formula, space group, case, functional, remark, result, experiment
ordered MgS0.8Te0.2, "I-4m2, tetragonal", "(100) face, film 6.2 angstroms in thickness", DFT-PBEsol, -, theoretical Eg^dir 1.807 eV, -
ordered Si0.5Ge0.5, "P-3m1, trigonal", -, PBE0, -, theoretical max. energy gap near EF 1.579 eV; theoretical gap between the highest occupied and lowest unoccupied levels 1.579 eV, "Si0.5Ge0.5 (alloy, amorphous): optical gap 1.45 eV (film, hydrogenated a-Si,Ge:H, about 50 at.% Ge, glow discharge, Tauc plot)"
Mn3AlC, "Pm-3m, cubic", -, DFT-r2SCAN, -, V/N 12.4 A^3/atom, -
alpha-Ta2C, P-3m1, "N substituting for C, 1 in 9", DFT-PBEsol, -, density of states within about 0.4 eV of the Fermi energy 0.277 states/eV per atom, -
CsPbI2Br perovskite, "P4/mmm, tetragonal", -, DFT-r2SCAN, -, conduction-band effective mass 0.19 m_e, -
GeAsSe, "Pnna, orthorhombic", "atomically thin sheet, thickness of 3 layers", PBEsol+D3(BJ), -, conduction-band effective mass 0.48 m_e, -
FeW, "Pm-3m, cubic", -, DFT-PBEsol, -, V/N 13.2 A^3/atom, -
Pt3Ni5Ge2Si2, "P3m1, trigonal", -, MACE-MPA-0 (machine-learned potential), -, GH 28.90 GPa; E_VRH 81.15 GPa; elastic constant C11 238.4 GPa; elastic constant C12 185.5 GPa; elastic constant C13 117.1 GPa; elastic constant C33 122.6 GPa, -
Zn2InAl3O8, "P1, triclinic", "F substitutional on O (F_O) (site 1 of 8), sublattice concentration 1/16", DFT-PBEsol, -, energy of substitution 0.79 eV, -
K2GeAs2, "Ibam, orthorhombic", "neutral Li interstitial defect (Li_i), 30-atom cell, μi = μi(pure element)", PET-OMat-S (machine-learned potential), -, defect formation enthalpy ΔHf -0.23 eV, -
ordered AlP0.5As0.5, "P3m1, trigonal", "neutral As vacancy (V_As) (site 2 of 2), 32-atom cell, μi = μi(pure element)", DFT-PBEsol, doubtful: it includes the strain energy of another functional's geometry, defect formation enthalpy ΔHf 3.92 eV, -
ordered In0.5Ga0.5N, -, "(11-20)-oriented slab, roughly 8 angstroms thick, using the ordered phase's crystallographic axes, outermost indium atoms replaced by bismuth", DFT-PBEsol, -, theoretical Eg^dir 1.459 eV, -
PbSnSTe, R3m, "(11-20) surface, 4.4 Å film", HSE06@PBE, -, EA 3.31 eV, -
bcc Fe, Im-3m, -, DFT-PBE, -, V/N 11.4 A^3/atom, "volume 11.64 Å³/atom (10 K, diffraction)"
Al2SiO5, Pnnm, -, DFT-PBE, -, lattice parameter a 7.877 Å; unit-cell edge length b 7.980 Å; unit-cell parameter c 5.613 Å, "a = 7.798, b = 7.903 Å (andalusite, single crystal, 298 K, Pnnm setting, single-crystal X-ray diffraction, on the paper's own axes)"
Ga4TeSeS2, "Cm, monoclinic", "atomically thin sheet, thickness of 2 layers", r²SCAN+D3(BJ), -, average nearest-neighbor distance 2.423 Å; vertical distance between the top and bottom atoms 12.89 Å; mean layer spacing 8.037 Å, -
In2Ga2SbP3, Fmm2, -, DFT-PBEsol, -, ρ_calc 4.929 g cm⁻³; average nearest-neighbor distance 2.453 Å; lattice parameter a 8.176 Å; unit-cell edge length b 8.247 Å; unit-cell parameter c 11.67 Å; mean bond length at the Sb site for 4-fold coordination 2.679 Å, -
In, "P6_3/mmc, hexagonal", "(0001) face, film 8.1 angstroms in thickness", PBEsol+SOC, -, theoretical electronic band gap 0.00 eV, "bulk In (I4/mmm): band gap 0 eV (a metal, no gap)"
SnSi2Ge3, P3m1, "(11-20) surface, 6.1 Å film, hydrogen-capped", DFT-PBEsol, -, theoretical Eg^dir 1.399 eV, -
BaCaW2O8, I-4, "In substituting for Ca, 1 in 4", DFT-PBE, -, theoretical gap between the highest occupied and lowest unoccupied levels 0.124 eV, -
fcc Cu, -, "(110) face, film 5.0 angstroms in thickness", revPBE, -, work function φ 3.92 eV, "work function 4.48 eV (fcc, single crystal, (110) face, photoemission)"
VRuO4, "Cmmm, orthorhombic", "(010) face, film 13.3 angstroms in thickness", DFT-PBE, -, average nearest-neighbor distance 1.860 Å; z_max − z_min of the slab's atomic positions 13.20 Å; shortest interatomic distance 1.712 Å, -
NbC, "F-43m, cubic", "neutral Nb vacancy (V_Nb), 32 atoms per supercell", DFT-PBE, -, average outward breathing displacement of the defect's nearest neighbours 0.186 Å; largest host-atom relaxation distance 0.186 Å, -
TiO2, "P3_121, trigonal", -, DFT-r2SCAN, -, theoretical electronic band gap 3.87 eV, TiO2 (phase not stated): band gap 3.0 eV (bulk)